1. tetragonal MgLa2Y (space group P4mm, tetragonal): HSE atomic volume 33.6 Å^3/atom
2. hexagonal Al4SiC4: PET-OMat-S (machine-learned potential) atomic volume 11.4 Å^3/atom [lab value: volume = 11.20 Å³/atom (298 K, diffraction)]
3. hexagonal CsNdS2 (space group P63/mmc, hexagonal), under 3 GPa: r²SCAN atomic volume 29.3 Å^3/atom
4. rhombohedral La2Ru3Pt (space group R-3m, rhombohedral): GGA-PBEsol atomic volume 18.5 Å^3/atom
5. trigonal In3PAs2 (space group P3m1, trigonal): rMS-RPBEl atomic volume 28.2 Å^3/atom
6. rhombohedral CaGeSe2 (space group R-3m, rhombohedral): PET-MAD-S 1.6 (machine-learned potential) atomic volume 24.7 Å^3/atom
7. tetragonal RuIrGe2 (space group P4/mmm, tetragonal): GGA-PBEsol atomic volume 13.9 Å^3/atom
8. α-TeO2 (space group P41212, tetragonal), +2.4% strain applied along the [100] axis: MACE-MPA-0 (machine-learned potential) atomic volume 16.2 Å^3/atom [lab value: unstrained TeO2 (P41212): volume = 14.66 Å³/atom (diffraction)]
9. tetragonal LaMgGa2Al (space group I-4m2, tetragonal): r²SCAN atomic volume 21.4 Å^3/atom
10. tetragonal HfTiSi2O8 (space group I-4m2, tetragonal): HSE atomic volume 10.2 Å^3/atom
11. monoclinic CdZn3Se2Te2 (space group Cm, monoclinic): Stillinger-Weber (force field) atomic volume 26.8 Å^3/atom
12. orthorhombic Sr2Mn4PbGe3 (space group Amm2, orthorhombic): PET-OMat-S (machine-learned potential) atomic volume 21.2 Å^3/atom
13. monoclinic V4NiPd (space group P2/m, monoclinic): HSE atomic volume 12.8 Å^3/atom
14. hexagonal IrAl2 (space group P-62m, hexagonal): LAK atomic volume 14.5 Å^3/atom
15. rhombohedral Hg4Cd3Se2Te5 (space group R3m, rhombohedral): GGA-PBEsol atomic volume 32.7 Å^3/atom
16. 1T-PdSe2: GGA-PBEsol atomic volume 19.2 Å^3/atom [lab value: PdSe2 (Pbca): volume = 21.20 Å³/atom (diffraction)]
17. trigonal NbTi5C6 (space group P-3m1, trigonal): PET-MAD-S 1.6 (machine-learned potential) atomic volume 10.4 Å^3/atom
18. trigonal CsInBiH (space group P3m1, trigonal): DFT-LDA atomic volume 30.6 Å^3/atom
19. monoclinic V10InGa (space group C2/m, monoclinic): MACE-MPA-0 (machine-learned potential) atomic volume 14.1 Å^3/atom
20. hexagonal TaB4 (space group P63/mmc, hexagonal): TM atomic volume 8.6 Å^3/atom
21. orthorhombic In4P3Sb (space group Pmm2, orthorhombic): r²SCAN atomic volume 27.9 Å^3/atom
22. cubic Pd3Zn (space group Pm-3m, cubic), +0.75% equibiaxial strain in (001): r²SCAN-L atomic volume 14.9 Å^3/atom
23. cubic InN (space group F-43m, cubic), under 5 GPa: vdW-DF3-opt2 atomic volume 15.3 Å^3/atom [lab value: InN (P63mc) at ambient pressure: volume = 15.39 Å³/atom (diffraction)]
24. trigonal Nb4CP2N (space group P-3m1, trigonal): r²SCAN atomic volume 13.6 Å^3/atom